Within LDA, RuSi (P63/mmc) (started as wurtzite) is found to have a formation energy of 0.03 eV/atom. As measured, RuSi (phase not stated) has a formation enthalpy of -15.9 kcal/mol (298 K).
SnSSe (Cm, No. 8) was studied in rVV10, where its calculated band gap equals 0.49 eV. Measurements on SnSSe (alloy, P-3m1) find a band gap of 1.59 eV (nanostructure, diffuse reflectance).
CSi₃ (P3m1, No. 156) was studied in PET-OMat-S (machine-learned potential), where its formation energy equals 0.27 eV/atom.
Ag₂AuPd (Pmm2, No. 25) (-3% biaxial strain parallel to (001)) was studied in GGA-PBEsol, where its volume equals 15.7 Å³/atom.
Within GFN1-xTB (tight binding), GaP (R3̄m, No. 166) is found to have a volume of 23.6 Å³/atom. When GaP (F-43m) is measured, the volume is 20.24 Å³/atom (diffraction).
L21 Co₂MnSi was studied in GGA-PBE, where its density of states within about 0.2 eV of the Fermi level equals 0.307 states/eV per atom, its mean Fermi velocity equals 5.146 10⁵ m/s, its spin polarisation near the Fermi level equals 99.80 % and its largest spin moment on one atom equals 2.973 μB. When it is measured, the ordered moment is 3.6 μB (L21, for Mn).
Within GFN1-xTB (tight binding), a 2D sheet of PtSe₂ (uniaxially strained in-plane by +1%, normal to a shortest lattice vector) is found to have a lowest optical phonon at the zone centre (negative if imaginary) of 145.1 cm⁻¹.
Within PET-OMAD-S (machine-learned potential), AgCuAs2S2 (Pmn21) is found to have a volume of 20.7 Å³/atom.
PtNiGeSi (Pm, No. 6) was studied in GGA-PBE, where its density of states at the Fermi level equals 0.318 states/eV per atom.
Within r²SCAN, AlTiBi₂O₆ (P4/mmm, No. 123) (pressure: 1.5 GPa) is found to have a lattice constant a of 3.856 Å, a lattice constant c of 7.683 Å, a density of 8.560 g/cm³, a mean distance to the nearest neighbour of 2.051 Å, a shortest distance from Al to its first shell of neighbours of 1.865 Å and a longest distance from Al to its first shell of neighbours of 1.928 Å.
NiPt₂RuSi₂ (R3̄m, No. 166) (pressure: 5 GPa) was studied in LDA, where its calculated band gap equals 0.00 eV.
ordered Sn₀.₅Ge₀.₅O₂ (I4₁/a, No. 88) was studied in LDA, where its calculated band gap equals 0.70 eV.
ReMo₂NbS₈ (P3m1, No. 156) was studied in GGA-PBE, where its net magnetic moment equals 0.02 μB/atom.
Within GGA-PBEsol, InSbS4 (Cmmm) (at 8 GPa) is found to have a volume of 21.2 Å³/atom.
Co₄MoAl (F4̄3m, No. 216) was studied in EAM (force field), where its shear modulus (Hill average) equals 59.40 GPa, its Young's modulus (Hill average) equals 156.5 GPa, its elastic constant C11 equals 203.4 GPa, its elastic constant C12 equals 112.2 GPa, its elastic constant C44 equals 70.88 GPa and its Poisson's ratio (Hill average) equals 0.317.
thortveitite-type Mg₂As₂O₇ (C2/m, No. 12) (ε_biax = +3% in the (010) plane, all other strains zero) was studied in GGA-PBE (remark: without LO-TO splitting), where its highest zone-center phonon frequency equals 881 cm-1. As measured, unstrained Mg2As2O7 (C2/m) has a highest zone-centre phonon of 1006 cm⁻¹ (powder, highest infrared absorption maximum).
SeS (C2, No. 5) (C2 site ordering, fraction of unlike pairs = 100%) was studied in PBE+D3(BJ), where its lattice constant a equals 11.95 Å, its density equals 3.928 g/cm³, its mean distance to the nearest neighbour equals 2.266 Å and its β of the conventional cell equals 126.6 °. Measurements on SeS (phase not stated) find a density of 3.29 g/cm³.
Within LDA (VWN), a 2D sheet of MoNbSe₂Te₂ is found to have a calculated band gap of 0.00 eV.
Within SevenNet-l3i5 (machine-learned potential), a sheet of TaSnS2Se2 (+1.6% biaxial strain in its plane) is found to have an energy relative to the unstrained cell of 3.279 meV/atom and a mean in-plane stress, positive in tension of 0.794 N/m.
Within GGA-PBEsol, Co₆WTa (P6̄m2, No. 187) (-1.2% biaxial strain parallel to (112̄0)) (remark: doubtful) is found to have a mean in-plane stress, positive in tension of -6.972 GPa.
InAl₂N₃ (P3̄m1, No. 164) (+1% biaxial strain parallel to (0001)) was studied in PBEsol+D3, where its hole mass (harmonic mean over directions) equals 0.790 m_e.
Within GGA-PBEsol, HfAs (Fm3̄m, No. 225) is found to have a bulk modulus of 138 GPa.
Mo4Se3Te5 (Pm) (-2% biaxial strain in the (001) plane) was studied in PBE+D3(BJ), where its longest distance from Te to its first shell of neighbours equals 2.788 Å and its strain normal to the (001) plane equals 2.587 %.
Within PBEsol+D3(BJ), Sr (Im-3m) is found to have a density of states within about 0.2 eV of the Fermi level of 1.128 states/eV per atom.
Au₄MgS₆ (R3̄m, No. 166) was studied in LDA, where its formation energy equals -0.20 eV/atom.
Within PET-MAD-S 1.6 (machine-learned potential), Li3Sb (P4/mmm) is found to have a volume of 19.0 Å³/atom. Experimentally, Li3Sb (Fm-3m) has a volume of 17.64 Å³/atom (diffraction).
ordered W₀.₅Mo₀.₅ (Cmme, No. 67) was studied in vdW-DF-cx, where its density of states within about 0.2 eV of the Fermi level equals 0.555 states/eV per atom and its mean Fermi velocity equals 7.373 10⁵ m/s.
Within PET-OMAD-S (machine-learned potential), α-AlLi₃H₆ (ε_[0001] = +3%, uniaxial) is found to have a volume of 8.7 Å³/atom. As measured, unstrained AlLi3H6 (R-3) has a volume of 8.94 Å³/atom (diffraction).
NbTa₃N₄O₄ (Cm, No. 8) was studied in r²SCAN, where its volume equals 13.5 Å³/atom.
Within LDA, InAlN2 (P3m1) (-1% uniaxial strain along [0001]) is found to have a volume of 12.5 Å³/atom.
Within SCAN, Ga₆AsSb₅ (Cm, No. 8) (remark: doubtful: it includes the strain energy of another functional's geometry) is found to have a formation energy of -0.18 eV/atom.
Within Stillinger-Weber (force field), ZnCd₄Se₄Te (R3m, No. 160) (ε_[0001] = -1%, uniaxial) is found to have a volume of 27.5 Å³/atom.